Simulation summary

Q: What does MS2 give for the Ge2N4Si(010) surface (#11) (7.6 Å thin film)?
A: The calculated smallest direct gap is 1.168 eV.

Q: What does PBE+D3 give for a 2D form of indium gallium selenide InGaSe2 (#160) (1 ML)?
A: The calculated smallest direct gap is 1.643 eV.

Task: estimate the PBEsol result for the barium zinc fluoride(110) surface (#36) (12.1 Å thin film).
Answer: calculated smallest direct gap 4.546 eV

In experiments on PbSe (Fm-3m), the smallest direct gap is 0.29 eV (rocksalt, 300 K, direct).
Q: What does HSE06 give for B1 lead monoselenide?
A: The calculated smallest direct gap is 0.896 eV.

When HfO2 (phase not stated) is measured, the smallest direct gap is 5.9 eV.
Q: What does LDA give for hafnium(IV) oxide (#18)?
A: The calculated smallest direct gap is 3.586 eV.

Q: What does r2SCAN give for the (11-20) surface of scandium gallium nitride ScGaN2 (#156) (6.7 Å thin film)?
A: The calculated smallest direct gap is 2.385 eV.

Q: What does PBE give for the BiNaSSe(11-20) surface (#160) (6.1 Å thin film)?
A: The calculated smallest direct gap is 0.727 eV.

Measurements on BP (F-43m) find a smallest direct gap of 4.25 eV (film, photo- and electroreflectance).
Task: estimate the HSE06 result for the zinc-blende boron monophosphide(110) surface (#216) (6.4 Å thin film).
Answer: calculated smallest direct gap 2.342 eV

Q: What does PBEsol give for the As4Ga5Sb(100) surface (#44) (4.1 Å thin film)?
A: The calculated smallest direct gap is 1.453 eV.

Q: What does HSE06@PBE give for the (100) surface of hafnium tin oxide HfSnO4 (#65) (10.2 Å thin film)?
A: The calculated smallest direct gap is 2.919 eV.

Task: estimate the HSE06@PBE result for the (11-20) surface of SnGeSTe (R3m) (6.2 Å film).
Answer: calculated smallest direct gap 0.856 eV

Task: estimate the HSE06 result for the disilicon dinitride oxide(010) surface (#36) (8.3 Å thin film).
Answer: calculated smallest direct gap 4.410 eV

When bulk TiO2 (anatase, I41/amd) is measured, the smallest direct gap is 3.5 eV.
Q: What does PBE0 give for the (100) surface of TiO2-II (Pbcn) (6.8 Å film)?
A: The calculated smallest direct gap is 4.943 eV.

Task: estimate the HSE06@PBE result for a 2D form of Bi2Sb2Se3Te3 (#8) (thickness of 2 layers).
Answer: calculated smallest direct gap 0.635 eV

Measurements on bulk AlN (wurtzite, P63mc) find a band gap of 6.23 eV.
Task: estimate the PBEsol+D3(BJ) result for the wurtzite aluminium nitride(10-10) surface (13.5 Å thin film).
Answer: calculated smallest direct gap 2.893 eV

In the lab, Ga2O3 (R-3c) shows a smallest direct gap of 5.32 eV (corundum).
Q: What does HSE06@PBE give for corundum-type gallium sesquioxide?
A: The calculated smallest direct gap is 4.644 eV.

When InTe (P63/mmc) is measured, the band gap is 2.1 eV (film, 1 layer, scanning tunnelling spectroscopy).
Q: What does PBE+D3(BJ) give for a 2D form of indium(II) telluride (#160) (thickness of 2 layers)?
A: The calculated smallest direct gap is 1.039 eV.

Task: estimate the r2SCAN result for a (110) thin film of lithium aluminum tetrafluoride (with a thickness of about 9 Å).
Answer: calculated smallest direct gap 7.580 eV

Q: What does LDA give for the BrIIn2(010) surface (#38) (9.3 Å thin film)?
A: The calculated smallest direct gap is 1.307 eV.

Experimentally, bulk SiO2 (P42/mnm) has an optical gap of 8.75 eV (single crystal, 290 K, optical absorption threshold).
Q: What does HSEsol give for the (100) surface of stishovite (silicon(IV) oxide) (10.5 Å thin film)?
A: The calculated smallest direct gap is 6.482 eV.

Task: estimate the PBE+D3(BJ) result for a 2D form of GaSbSe2Te (#8) (1 ML).
Answer: calculated smallest direct gap 0.816 eV

Task: estimate the PBEsol result for the (11-20) surface of lead cadmium telluride PbCdTe2 (#166) (6.6 Å thin film) (remark: doubtful: the gap is so narrow that the bands may be crossed or inverted).
Answer: calculated smallest direct gap 0.174 eV

Task: estimate the PBE0@PBE result for a sheet of HfSSe (Cm) (2 layers).
Answer: calculated smallest direct gap 2.520 eV

Task: estimate the PBE result for the (001) surface of tetragonal scheelite BiVO4 (I41/a) (8.7 Å film).
Answer: calculated smallest direct gap 2.035 eV

Task: estimate the HSE06@PBE result for a sheet of Mg4H2O5 (P-3m1) (1 layer).
Answer: calculated smallest direct gap 4.158 eV

When bulk Sn (α (gray tin), Fd-3m) is measured, the band gap is 0.0 eV (zero-gap).
Task: estimate the PBEsol+D3(BJ) result for the diamond cubic elemental tin(110) surface (H-terminated 9.4 Å slab).
Answer: calculated smallest direct gap 0.302 eV

Q: What does rev-vdW-DF2 give for HfSn2SSe5 (Cm) (remark: doubtful: the gap is so narrow that the bands may be crossed or inverted)?
A: The calculated smallest direct gap is 0.485 eV.

Q: What does HSE06 give for the C2SiTi(11-20) surface (#156) (6.5 Å thin film)?
A: The calculated smallest direct gap is 1.679 eV.

Experiment gives bulk Bi2O3 (β, tetragonal, P-421c) a band gap of 2.58 eV.
Task: estimate the r2SCAN+rVV10 result for the bismuth sesquioxide(001) surface (#114) (11.1 Å thin film).
Answer: calculated smallest direct gap 2.204 eV

Q: What does HSE06@PBE give for a sheet of Ga2SeS (R3m) (2 layers)?
A: The calculated smallest direct gap is 2.501 eV.

In the lab, bulk Si3N4 (cubic spinel, Fd-3m) shows a band gap of 4.8 eV (powder, soft X-ray absorption and emission spectroscopy).
Task: estimate the LDA result for the beta-trisilicon tetranitride(0001) surface (#176) (7.3 Å thin film).
Answer: calculated smallest direct gap 1.974 eV

Task: estimate the HSE06@PBE result for a (100) thin film of zirconium(IV) oxide (with a thickness of about 8 Å).
Answer: calculated smallest direct gap 5.486 eV